Simulation summary

We ran r2SCAN+rVV10 on cryolite-type sodium hexafluoroindate and found that its net spin moment is 0.00 μ_B/atom.
When RbGe3As3 [Pnma] is calculated with r2SCAN, the net spin moment is 0.00 μ_B/atom.
We ran r2SCAN on Nb5C2 [C2/c] and found that its net spin moment is 0.00 μ_B/atom.
When Au2TiAl [Pmmn] is calculated with r2SCAN, the net spin moment is 0.00 μ_B/atom.
When Bi3V16O32 [P1] is calculated with r2SCAN+U (remark: the magnetic order is undecided), the net spin moment is 0.45 μ_B/atom.
We ran r2SCAN+U on RaCoF6 [R-3m] and found that its net spin moment is 0.00 μ_B/atom.
When FeCo7 [Im-3m] is calculated with r2SCAN, the net spin moment is 2.04 μ_B/atom.
When barium zirconium borate (BaZr(BO3)2) [R-3] is calculated with r2SCAN+rVV10, the net spin moment is 0.00 μ_B/atom.
When lithium fluoride (LiF) is calculated with r2SCAN, the net spin moment is 0.00 μ_B/atom.
We ran r2SCAN on TlCr3S5 [C2/m] (remark: the magnetic order is undecided) and found that its net spin moment is 0.00 μ_B/atom.
When Ta3GaN [Pm-3m] is calculated with r2SCAN, the net spin moment is 0.00 μ_B/atom.
When neodymium antimonide (NdSb) [P4/mmm] is calculated with r2SCAN+rVV10 (remark: 4f moments left out), the net spin moment is 0.00 μ_B/atom. When NdSb (Fm-3m) is measured, the saturation moment per atom is 1.405 μB (single crystal, in a saturating field, 1.8 K, high-field magnetization).
When KMnO4 [P21/c] is calculated with r2SCAN+rVV10, the net spin moment is 0.00 μ_B/atom.
When AgCrTiS4 [I2_12_12_1] is calculated with r2SCAN, the net spin moment is 0.00 μ_B/atom.
When Ca3Mg2Fe(CO3)6 [P-1] is calculated with r2SCAN, the net spin moment is 0.00 μ_B/atom.
We ran r2SCAN on Cd4MnS5 [R3m] and found that its net spin moment is 0.00 μ_B/atom.